DFT results

Compound & Symmetry & Case & Method & Remark & Result & experiment \\
\hline
Ag$_2$CdGeSe$_4$ & C2, monoclinic & - & PBEsol0 & - & calculated E$_g$ 1.67 eV & - \\
WNb$_{4}$CN$_{4}$ & P3m1 & - & r2SCAN meta-GGA & - & calculated E$_g$ 0.00 eV & - \\
CaSrZr2O6 & P4/mmm & - & DFT-LDA & doubtful & hole effective mass m$_h$* harmonically averaged over directions 1.201 m₀ & - \\
Na$_2$V$_2$CrO$_7$ & P-42$_1$m, tetragonal & - & PBE+U & - & mean atomic volume 16.4 Å^3/atom & - \\
NbMoGe$_2$Si$_2$ & F222, orthorhombic & -0.75% uniaxial strain along [100] & CHGNet 0.3.0 (machine-learned potential) & - & mean atomic volume 15.0 Å^3/atom & - \\
cubic lanthana & - & - & DFT (PBEsol) & - & formation energy from the elements -3.48 eV atom⁻¹ & La2O3 (P-3m1): formation enthalpy = -1790 kJ/mol (298 K) \\
Pb$_2$SnZr$_3$O$_9$ & P-3m1, trigonal & - & r2SCAN meta-GGA & - & hole effective mass m$_h$* harmonically averaged over directions 0.531 m₀ & - \\
Mg4Zn4S5Se3 & R3m & - & mBJ & - & hole effective mass m$_h$* harmonically averaged over directions 0.606 m₀ & - \\
rocksalt barium sulphide & Fm-3m, cubic & - & DFT (PBEsol) & without LO-TO splitting & highest phonon wavenumber at q = 0 (without LO–TO splitting) 151 1/cm & highest zone-centre phonon = 150 cm⁻¹ (infrared reflection TO mode) \\
rocksalt lanthanum monoselenide & Fm-3m, cubic & - & DFT (PBE) & - & volumetric mass density 6.363 g/cc; mean NN distance 3.052 angstrom; length of lattice vector a 6.104 angstrom; ⟨d$_{NN}$⟩ (Se site, 6-fold coordination) 3.052 angstrom & a = 6.06 Å (rock-salt) \\
cubic perovskite PZO & - & started as Pm-3m & HSE06@PBE & - & calculated smallest direct gap 3.496 eV & - \\
zirconium ditelluride & Pa-3, cubic & - & SevenNet-0 (machine-learned potential) & doubtful: it includes the strain energy of another functional's geometry & energy difference ΔE with respect to the octahedral 1T phase 210.7 meV atom⁻¹ & - \\